formula  space group  system  functional  remark  result  measured
ordered Ge0.5625Si0.4375  Pm  +2.4% biaxial strain in the (100) plane, other dimensions held  AM05  doubtful: the gap is so narrow that the bands may be crossed or inverted  computed minimum vertical band gap 0.067 eV  -
MgZnO2  P3m1  P3m1 order with 50% unlike pairs  LDA  -  energy per atom referenced to the P3m1-ordered phase with 38% unlike pairs -2.845 meV atom⁻¹  -
α-TiNBr  -  -3% uniaxial strain along [001]  PBE+D3(BJ)  -  maximum distance from N to its first-shell neighbors 2.006 Å; avg. transverse strain εT 0.205 %  -
SrMgSe2  R-3m  +1.5% biaxial strain in the (0001) plane, other dimensions held  PET-OMat-S+D3(BJ) (machine-learned potential)  -  lowest zone-center optical phonon frequency (negative if imaginary) 113.0 cm^-1  -
LiAg2Ge  Fm-3m  -  PBE  -  theoretical density 7.371 g/cm^3; ⟨dNN⟩ 2.785 Å; cell parameter a 6.432 Å; mean Ge-site bond distance (CN = 8) 2.785 Å  a = 6.326 Å (diffraction)
ordered Ba0.5Sr0.5TiO3  Amm2  -  rigid-ion Morse (force field)  doubtful  volume 12.4 Å3/atom  -
Pt6Au5Zn  P-6m2  +1.6% biaxial strain in the (10-10) plane, other dimensions held  PBEsol  -  computed band gap 0.00 eV  -
NbSb2  C2/m  -1.6% biaxial strain in the (010) plane  r2SCAN  -  cell parameter a 10.12 Å; b lattice parameter 3.721 Å; c-axis length 8.263 Å; theoretical density 8.298 g/cm^3; ⟨dNN⟩ 2.843 Å; minimum first-shell coordination distance d_min of Sb 2.776 Å  NbSb2 (C2/m): a = 10.233, b = 3.63, c = 8.329 Å (powder X-ray diffraction, on the paper's own axes); unstrained NbSb2 (monoclinic, C2/m): density 8.22 g/cm³
NbVS3Te  P3m1  -  PBE+D3(BJ)  -  cell parameter a 3.321 Å; c-axis length 12.12 Å; theoretical density 5.274 g/cm^3; ⟨dNN⟩ 2.458 Å  -
ordered Ga0.875Al0.125P  P-4m2  +1.2% biaxial strain in the (001) plane  r2SCAN+D3(BJ)  -  harmonic mean of the directional hole effective masses 0.246 m_e; energy difference ΔE with respect to the unstrained lattice 2.663 meV atom⁻¹; ⟨σ∥⟩ (tension positive) 1.751 GPa  -
Ti2CN  R-3m  -  LDA  -  average DOS within approximately ±0.2 eV of the Fermi level 0.327 states/eV per atom; average electron speed at the Fermi level 6.070 10⁵ m/s  -
GaAlP2  Cm  -  LDA  -  mean P-site bond distance (CN = 4) 2.344 Å  -
ordered AlTe0.25Se0.25S0.5  -  ultrathin sheet  PBE+D3(BJ)  doubtful  electron affinity χ 3.61 eV  -
Ga4B2N3As3  Cm  -  PET-MAD-S 1.6 (machine-learned potential)  -  volume 14.9 Å3/atom  -
MnCo  P4/mmm  -  PBEsol  -  net spin moment 0.00 μB/atom  -
PbCl2  -  ultrathin sheet, +1% uniaxial strain along a shortest lattice vector  RPBE  -  electron affinity χ 4.18 eV  -
ordered In0.125Ga0.25Al0.625N  P-42m  -1% biaxial strain in the (001) plane  PBE  doubtful  harmonic mean of the directional hole effective masses 0.561 m_e  -
Cs2HgCl4  P21  -  LDA  -  computed band gap 2.74 eV  -
GaAl2P2As  Imm2  -  WC  -  computed band gap 1.34 eV  -
Cu2AuAl  Fm-3m  at 5 GPa  PBEsol  -  average DOS within approximately ±0.2 eV of the Fermi level 0.253 states/eV per atom; average electron speed at the Fermi level 12.59 10⁵ m/s  -
PbZnSSe  R3m  -  vdW-DF-cx  without LO-TO splitting  highest phonon wavenumber at q = 0 (without LO–TO splitting) 222 cm^-1  -
Lu2FeGa8  P4/mmm  -  PET-OMat-S (machine-learned potential)  -  volume 17.7 Å3/atom  -
ordered Sn0.25Ge0.75Se  Pm  +1.5% uniaxial strain along [010], other dimensions held  LDA  -  energy difference ΔE with respect to the unstrained lattice 1.358 meV atom⁻¹; uniaxial stress σ (positive in tension) 1.394 GPa  -
Pb3Sb  Pmmm  -  PET-OMat-S (machine-learned potential)  doubtful: it relaxed to a cell whose proportions differ from the given one's by over 8%  E_f 0.02 eV atom⁻¹  -